{"compound": "C2NbV", "space_group": "#187", "method": "DFT-PBE", "near-Fermi-level density of states (DOS, window half-width ≈ 0.2 eV) [states/eV per atom]": 0.580, "average vF [10⁵ m/s]": 4.406}
{"compound": "diamond cubic elemental silicon", "observed": "highest zone-centre phonon 520 cm⁻¹ (Raman scattering)", "method": "DFT-PBEsol", "remark": "without LO-TO splitting", "top zone-centre optical mode [cm⁻¹]": 508}
{"compound": "TlYS2", "space_group": "R-3m", "method": "DFT-r2SCAN", "cell volume per atom [Å³ per atom]": 26.2}
{"compound": "aluminium", "space_group": "#225", "observed": "volume 16.60 Å³/atom (diffraction)", "method": "DFT-r2SCAN", "cell volume per atom [Å³ per atom]": 15.9}
{"compound": "lithium metaborate", "space_group": "#122", "system": "-0.75% biaxial strain in the (001) plane", "observed": "unstrained LiBO2 (P21/c): optical gap 7.56 eV (vacuum-UV transmission cutoff)", "method": "HSE06@PBE", "theoretical energy gap [eV]": 9.17}
{"compound": "rock-salt MgSe", "space_group": "Fm-3m", "method": "DFT-PBEsol", "remark": "without LO-TO splitting", "top zone-centre optical mode [cm⁻¹]": 191}
{"compound": "rock-salt calcium monoselenide", "system": "at 4 GPa", "method": "DFT-PBEsol", "hole eff. mass (directional harmonic avg.) [m_0]": 0.356, "G_VRH [GPa]": 40.16, "VRH Young's modulus [GPa]": 100.7, "stiffness matrix element C11 [GPa]": 159.5, "stiffness matrix element C12 [GPa]": 22.65}
{"compound": "Ti2AlN", "space_group": "P63/mmc", "system": "-2% biaxial strain in the (0001) plane", "method": "PET-MAD-S 1.6 (machine-learned potential)", "strain energy [meV atom⁻¹]": 8.681, "average in-plane normal stress (+ tensile, − compressive) [GPa]": -5.409}
{"compound": "CNZr2", "space_group": "#123", "method": "DFT (LDA)", "near-Fermi-level density of states (DOS, window half-width ≈ 0.2 eV) [states/eV per atom]": 0.248, "average vF [10⁵ m/s]": 8.046, "G_VRH [GPa]": 189.0, "VRH Young's modulus [GPa]": 458.5, "stiffness matrix element C11 [GPa]": 508.6, "stiffness matrix element C12 [GPa]": 177.3}
{"compound": "zinc telluride", "space_group": "#216", "system": "at 3 GPa", "observed": "ZnTe (F-43m) at ambient pressure: volume 28.22 Å³/atom (diffraction)", "method": "PET-OMAD-S (machine-learned potential)", "cell volume per atom [Å³ per atom]": 26.5}
{"compound": "C2NbTa", "space_group": "#123", "method": "DFT (LDA)", "cell volume per atom [Å³ per atom]": 10.7}
{"compound": "D022 niobium trialuminide", "space_group": "#139", "system": "at 5 GPa", "method": "DFT-PBEsol", "remark": "doubtful", "phonon contribution to the basal-plane electrical resistivity at room temperature [uOhm cm]": 18.75, "phonon-limited resistivity along the c axis at room temperature [uOhm cm]": 16.20, "EPC constant λ": 0.052, "electron MFP at room temperature [nm]": 50.76}